Calculated properties

## NaLiS (P4/nmm)
the Bethe-Salpeter equation (on r2SCAN's bands, from G0W0's gap) results
computed first bright exciton energy (based on the G0W0 gap): 5.06 eV

## TlAl3(BO3)4 (R32)
r²SCAN results
magnetization M: 0.0 μ_B/atom

## CsPbClF2 (I4mm)
r2SCAN+rVV10 results
average volume per atom: 24 Å³/atom

## Pa7As (Fm-3m)
PET-OMat, quasi-harmonic to first order, on a structure that the potential relaxed and DFT didn't results
αc (300 K, MLIP): 1.7 10⁻⁶/K

## HgAs2O6 (P-31m)
HSE06 results
computed VBM–CBM gap: 2.6 eV

## NaLuO2 (R-3m)
the Bethe-Salpeter equation (on r2SCAN's bands) results
lowest singlet exciton binding energy from the Bethe–Salpeter equation: 0.632 eV

## Na2SrSbH (P4/mbm)
r2SCAN+rVV10 results
conduction-band density of states effective mass: 0.73 m_e
electron effective mass in the lightest direction: 0.39 m_e
effective electron mass mn* in the direction of largest mass: 0.45 m_e
energy of the next band above the CBM at the same k-point, relative to the CBM: 0.00 eV
hole DOS mass: 0.91 m_e
mh* along the lightest direction: 0.26 m_e

## HgGa2Se2 (P-6m2)
r2SCAN+rVV10 results
computed Kane parameter Ep for the transition across the lowest direct bandgap: 3.94 eV

## Ra2ScSbO6 (Fm-3m)
r2SCAN, of the electrons alone, at long wavelengths results
real part of the refractive index: 2.075
birefringence Δn: 0.000

## marcasite-type FeSe2 (Pnnm)
HSE06 results
computed VBM–CBM gap: 1.6 eV
measured: band gap 0.9 eV

## ZnWO4 (P2/c)
HSE06 results
remark: without LO-TO splitting
highest optical phonon frequency at Γ: 927 1/cm
measured: highest zone-centre phonon 908 cm⁻¹ (wolframite, monoclinic, powder, 300 K, Raman scattering)

## Ge2(SH)2S3 (P-1)
r2SCAN+rVV10 results
formation energy per atom: -0.3 eV per atom

## LuRu2Sb (Fm-3m)
a learned potential, at 300 K with vibrations, on a structure that the potential relaxed and DFT didn't results
finite-temperature volume V at 300 K (MLIP, vibrations included): 16.80 Å³/atom

## LiZnIn (Pmma)
r²SCAN results
planar-surface αs: 29 %
plasmonic FOM (−Re ε/Im ε) at 250 nm: 2.35
250 nm reflectivity: 77 %
light transmittance τv of a layer of thickness 10 nm under daylight illumination: 14 %
reflectance difference between polarizations at 250 nm: 5 points

## TiOF (P4/mmm)
r2SCAN+rVV10 results
average volume per atom: 11 Å³/atom

## Ba2Ge5Si3O18 (P-6)
HSE06 results
computed direct gap Eg^dir: 5.59 eV
computed fundamental gap including spin–orbit effects: 5.39 eV

## InGa2Se3 (C2/c)
r2SCAN+rVV10 results
volumetric mass density: 5.19 g/cm3
ΔE vs. competing phases: 9 meV per atom
E_coh: 3.46 eV per atom

## KBa2Nb3O10 (Cmcm)
r²SCAN results
remark: without LO-TO splitting
highest optical phonon frequency at Γ: 951 1/cm

## SrHgTi2O6 (P42/nmc), gap: HSE06, wavelength: 589, thickness: 500
r2SCAN with spin-orbit coupling, by independent particles and with the shift to HSE06's gap, where absorption reaches 1 per μm results
photon energy at α = 1 × 10⁴ cm⁻¹ including spin-orbit coupling (SOC): 3.16 eV

## Tl5SbO5 (Cmc21)
r²SCAN results
formation energy per atom: -1.0 eV per atom

## YRh3H (Pm-3m)
anisotropic Eliashberg theory in r2SCAN results
r2SCAN superconducting critical temperature from the anisotropic Eliashberg equations: 6.0 K

## BaIn2Se (P4/mmm)
r2SCAN+rVV10 results
width of the hyperbolic energy window: 1.23 eV
metric chroma (C*): 6
lightness L*: 84
CIELAB red–green component: 1
b* component in CIE L*a*b* color space: 6
minimum ħω_p over polarizations: 0.38 eV

## KLiI2O6 (R3), element: K
a learned potential, harmonic, on a structure that the potential relaxed and DFT didn't results
lowest zone-center optical phonon frequency (MLIP, imaginary shown as negative): 59 1/cm
ML-potential frequency of the top Gamma-point phonon excluding the LO shift: 817 1/cm
minimum phonon frequency over cell-doubling q-points with a machine-learned interatomic potential (negative values denote imaginary frequencies): 33 1/cm
frequency of the most unstable phonon mode with a machine-learned interatomic potential (negative, or 0 if all modes are stable): 0 1/cm
maximum phonon frequency (machine-learning potential): 857 1/cm
⟨ωph⟩ (ML potential): 312 1/cm

## LiSb3O8 (P21/c)
r²SCAN results
mean effective mass m* of the heavier charge carrier: 1.73 m_e
⟨m*⟩(heavier carrier)/⟨m*⟩(lighter carrier): 4.90